First-principles data

Task: estimate the MACE-MPA-0+D3(BJ) (machine-learned potential) result for In2SeS (P3m1) (P3m1 order with 33% unlike pairs).
Answer: volume 28.8 Å³/atom

Task: estimate the HSE03 result for a sheet of MoSe2 (-0.5% uniaxial strain along a shortest lattice vector).
Answer: calculated smallest direct gap 1.767 eV

In experiments on TiRuSi (Ima2), the volume is 14.16 Å³/atom (diffraction).
Task: estimate the TPSS result for TiRuSi (Pnma).
Answer: volume 14.3 Å³/atom

Q: What does DFT-LDA give for Cd₂Zn₂S₃Se (P3m1)?
A: The volume is 22.1 Å³/atom.

As measured, unstrained YTaO4 (P2/c) has a volume of 12.25 Å³/atom (diffraction).
Task: estimate the PET-OMAD-S (machine-learned potential) result for M'-YTaO4 (P2/c) (+1% uniaxial strain along [001]).
Answer: volume 12.1 Å³/atom

Task: estimate the PBEsol+D3(BJ) result for Mg₃ZnO₄ (Cmmm).
Answer: volume 9.3 Å³/atom

Q: What does GGA-PBEsol give for SrZnOsO₄ (I4mm)?
A: The volume is 12.8 Å³/atom.

Task: estimate the GGA-PBE result for HfVMn (Imma) (uniaxial strain ε = +1% along [001]).
Answer: volume 15.2 Å³/atom

Q: What does rSCAN give for a two-dimensional crystal of Ni₂SeTe (uniaxial ε = -1.2% along the shortest lattice translation) (remark: doubtful)?
A: The work function is 5.10 eV.

Task: estimate the PBE+D3(BJ) result for Mg₃Se₂Te (P3̄m1).
Answer: volume 22.3 Å³/atom

Experimentally, Mo3InTe3 (P63/m) has a band gap of 0 eV (a metal, no gap).
Task: estimate the GGA-PBE result for Mo3InTe3 (P63/m).
Answer: calculated band gap 0.00 eV

Q: What does GGA-PBE give for AgSb₂Au (Cmmm)?
A: The density of states within about 0.2 eV of the Fermi level is 0.399 states/eV per atom and the mean Fermi velocity is 11.71 10⁵ m/s.

Q: What does r2SCAN+rVV10 give for Hf₃TaSi₈ (C222) (remark: doubtful: it includes the strain energy of another functional's geometry)?
A: The formation energy is -0.50 eV/atom.

Task: estimate the GGA-PBEsol result for Si₂HfMo₂N₅ (R3m) (using the Si₂VMo₂N₅ cell parameters).
Answer: mean distance to the nearest neighbour 1.976 Å and mean distance from the Hf site to its 6 nearest neighbours 2.264 Å

Task: estimate the RPBE result for PbSiGe₂ (P3m1) (uniaxial strain ε = -2.4% along [11̄00]) (remark: doubtful: the k-mesh, or the interpolation on it, may be too coarse).
Answer: density of states within about 0.2 eV of the Fermi level 0.136 states/eV per atom

Task: estimate the PET-OMat-S (machine-learned potential) result for TaNbCN (P3m1).
Answer: bulk modulus 281 GPa

Q: What does MACE-MPA-0 (machine-learned potential) give for CoRuAl₂ (P4/mmm) (uniaxial strain ε = +1.5% along [001])?
A: The energy relative to the unstrained cell is 2.407 meV/atom and the uniaxial stress, positive in tension is 3.954 GPa.

Q: What does GGA-PBEsol give for CePtBi (F4̄3m) (remark: doubtful)?
A: The density of states within about 0.2 eV of the Fermi level is 1.732 states/eV per atom and the spin polarisation near the Fermi level is 88.00 %.

Q: What does PW91 give for SbAlPAs (Pmm2)?
A: The density of states within about 0.2 eV of the Fermi level is 0.252 states/eV per atom.

Q: What does MACE-MPA-0+D3(BJ) (machine-learned potential) give for In₃GaSe₂S₂ (P3m1) ((0001) in-plane biaxial strain of +3%, no out-of-plane cell relaxation)?
A: The energy relative to the unstrained cell is 15.15 meV/atom and the mean in-plane stress, positive in tension is 2.782 GPa.

Task: estimate the GGA-PBEsol result for TbYNi₄ (F4̄3m) (+2% (001) biaxial strain).
Answer: density 8.996 g/cm³, mean distance to the nearest neighbour 2.616 Å, shortest distance from Tb to its first shell of neighbours 2.877 Å, longest distance from Tb to its first shell of neighbours 3.071 Å and strain normal to the (001) plane -2.267 %

Task: estimate the GGA-PBEsol result for ZrTiO₄ (Pmma) (-1.5% (001) biaxial strain).
Answer: volume 12.6 Å³/atom

Task: estimate the GGA-PBEsol result for PbRuO₃ (Pm3̄m).
Answer: density 9.760 g/cm³, mean distance to the nearest neighbour 2.127 Å, lattice constant a 3.928 Å and mean distance from the Pb site to its 12 nearest neighbours 2.778 Å

Task: estimate the PET-OMat-S (machine-learned potential) result for Pb₂SnTiO₆ (P4mm) (at a pressure of 6 GPa).
Answer: volume 13.0 Å³/atom

As measured, LiF (Fm-3m) at ambient pressure has a volume of 8.17 Å³/atom (diffraction).
Q: What does rSCAN give for rock salt LiF (at a pressure of 10 GPa)?
A: The volume is 7.0 Å³/atom.

Q: What does GGA-PBEsol give for CuO (F-43m)?
A: The bulk modulus is 159 GPa.

In experiments on NiSi (Pnma), the volume is 12.09 Å³/atom (diffraction).
Q: What does GGA-PBE give for NiSi (Pmmn)?
A: The volume is 11.7 Å³/atom.

Q: What does PET-OMat-S (machine-learned potential) give for In₄PAs₃ (R3m)?
A: The bulk modulus is 50 GPa.

Task: estimate the GGA-PBE result for Ni₃Sn₂Sb₂ (C2/m) (-1% (001) biaxial strain).
Answer: volume 18.5 Å³/atom

When Ge (4-layer polytype, P63/mmc) at ambient pressure is measured, the highest zone-centre phonon is 299 cm⁻¹ (powder, Raman).
Q: What does AM05 give for 2H-Ge (at a pressure of 3 GPa) (remark: without LO-TO splitting)?
A: The highest zone-center phonon frequency is 303 cm-1.

Q: What does r²SCAN give for TiSn₃S₄Se₄ (Cm)?
A: The lattice constant a is 12.64 Å, the lattice constant b is 7.569 Å, the lattice constant c is 7.395 Å, the density is 4.744 g/cm³, the mean distance to the nearest neighbour is 2.552 Å and the β of the conventional cell is 123.0 °.

Q: What does PBE+U give for Ca7NiIr2O12 (R32)?
A: The calculated gap between filled and empty bands at the mesh's k-points, which can be wider than the band gap (0 if under 0.1 eV) is 0.00 eV.